1. cubic ordered InSb0.25As0.75 (space group Pm-3m, #221): PET-OMAD-S (machine-learned potential) volume per atom 24 Å³/atom
2. hexagonal CsAlSi (space group P-6m2, #187): DFT (r2SCAN) (remark: without LO-TO splitting) ω_max(Γ) 434 1/cm
3. monoclinic Cs3La3S3Te2Se (space group Cm, #8): hybrid DFT (HSE06) (remark: doubtful) CBM effective mass 0.53 m0
4. La3Y3Bi3Te2Se (space group Cm), at 3 GPa: DFT (r2SCAN) D(E) averaged from about 0.4 eV below to about 0.4 eV above E_F 0.442 states/eV per atom
5. orthorhombic TiAl3 (space group Pmmm, #47): hybrid DFT (HSE06) D(E) averaged from about 0.2 eV below to about 0.2 eV above E_F 0.359 states/eV per atom
6. tetragonal Ti2WRh (space group P4/mmm, #123): PET-OMat-S (machine-learned potential) elastic constant C44 73.74 GPa, polycrystalline Poisson's ratio ν (Hill average) 0.332, longitudinal sound velocity v_l (polycrystalline) 5.279 km/s, shear sound speed (polycrystalline) 2.646 km/s, θ_D from elastic constants 354.7 K
7. orthorhombic YPb2 (space group Cmcm, #63): HSEsol+SOC D(E) averaged from about 0.2 eV below to about 0.2 eV above E_F 0.482 states/eV per atom
8. NiAs-type CrTe (space group P63/mmc, #194): LDA (VWN) D(E) averaged from about 0.2 eV below to about 0.2 eV above E_F 0.581 states/eV per atom, Fermi-surface average of v_F 3.612 10⁵ m/s, spin polarization ratio near the Fermi energy 42.99 %, largest local magnetic moment (spin contribution) 3.554 μ_B [expt.: ordered moment = 2.45 μB (NiAs type, for Cr)]
9. BaHBrCl (space group Pm): DFT (LDA) (remark: doubtful: it includes the strain energy of another functional's geometry) formation energy per atom -2.0 eV atom⁻¹
10. tetragonal HfVAl (space group P4/nmm, #129), at the lattice parameters of HfVGa: r²SCAN-L D(E) averaged from about 0.2 eV below to about 0.2 eV above E_F 0.864 states/eV per atom
11. rhombohedral RuPt4 (space group R-3m, #166): HISS volume per atom 15 Å³/atom
12. orthorhombic Ca2ZnAs2 (space group Cmc21, #36): DFT (r2SCAN) hole effective mass m_h* harmonically averaged over directions 0.312 m0, largest normal-mode wavenumber at the simulation cell's Brillouin-zone center 259.7 1/cm
13. LaNbO4 (space group I41/a), +3% uniaxial strain along [001]: DFT (r2SCAN) ε(0) 17 [expt.: unstrained LaNbO4 (C2/c): static permittivity = 19.3 (powder, microwave dielectric measurement)]
14. Li2SrCaSb2 (space group P-3m1): PET-MAD-S 1.6 (machine-learned potential) formation energy per atom -1.1 eV atom⁻¹
15. tetragonal Ga2AlBP4 (space group I-42m, #121): r²SCAN+D3(BJ) ε(0) 11
16. tetragonal CdAu5Al (space group P4/mmm, #123): DFT (LDA) (remark: doubtful: it includes the strain energy of another functional's geometry) formation energy per atom -0.2 eV atom⁻¹
17. orthorhombic Ga4AlP3As2 (space group Imm2, #44): DFT (LDA) formation energy per atom -0.4 eV atom⁻¹
18. cubic ordered Cs0.75Li0.25Br (space group Pm-3m, #221): DFT (LDA) (remark: doubtful) hole effective mass m_h* harmonically averaged over directions 1.204 m0
19. rhombohedral Ta2CoNi3 (space group R-3m, #166): hybrid DFT (HSE06) D(E) averaged from about 0.4 eV below to about 0.4 eV above E_F 0.770 states/eV per atom, polycrystalline shear modulus in the Voigt-Reuss-Hill approximation 106.6 GPa, VRH-averaged elastic modulus E 280.1 GPa, largest normal-mode wavenumber at the simulation cell's Brillouin-zone center 410.2 1/cm, polycrystalline Poisson's ratio ν (Hill average) 0.313, longitudinal sound velocity v_l (polycrystalline) 5.451 km/s
20. tetragonal PoAl2S4 (space group I4/m, #87): DFT-PBEsol (remark: doubtful) CBM effective mass 0.41 m0
21. tetragonal BaCaSr4In2O2 (space group I4/mmm, #139): DFT (LDA) D(E) averaged from about 0.4 eV below to about 0.4 eV above E_F 0.650 states/eV per atom
22. tetragonal ordered In0.5Al0.5Ge (space group P4/mmm, #123): DFT-PBEsol volume per atom 20 Å³/atom
23. 1T-PtS2, [1-100], [0001] shear strain component = +3.38%: GFN1-xTB (tight binding) (remark: doubtful: it relaxed to a cell whose proportions differ from the given one's by over 8%) lowest q = 0 optical phonon frequency ν_opt (minus sign if imaginary) -338.9 1/cm
24. orthorhombic Sb2S3: SCAN+rVV10 calculated lowest direct bandgap 1.472 eV [expt.: smallest direct gap = 1.72 eV (single crystal, optical absorption)]